Formula; Symmetry; Case; Functional; Theoretical bandgap energy [eV]; lab value
β-GaS; P63/mmc; sheet, 1 layer; PBE0@PBE; 4.00; GaS (2H hexagonal, P63/mmc): band gap 2.7 eV (few layers, 5 layers, spectroscopic imaging ellipsometry)
orthorhombic GeS; Pnma; -; GLLB-SC; 1.91; band gap 1.6 eV